{"compound": "CaO (calcia)", "space_group": "#194", "system": "(0001) slab, 9.5 Å slab", "method": "r²SCAN-L", "ionisation energy [eV]": 4.39}
{"compound": "Ti3Ir2CuGaAl2", "space_group": "Amm2", "system": "(010) surface, 18.6 Å film", "method": "PBEsol", "WF [eV]": 4.45}
{"compound": "chalcopyrite MgSiP2", "space_group": "I-42d", "system": "Mo substituting for Mg, 10% Mo", "method": "HSE06", "remark": "doubtful", "calculated largest Eg near the Fermi energy [eV]": 1.055, "experimental value": "undoped MgSiP2 (chalcopyrite, I-42d): band gap = 2.34 eV (UV-vis-NIR transmittance)"}
{"compound": "WPt2Ni", "space_group": "I4/mmm", "system": "(100) surface, 5.7 Å film", "method": "MGGAC", "density of states within about 0.2 eV of the Fermi energy [states/eV per atom]": 1.103}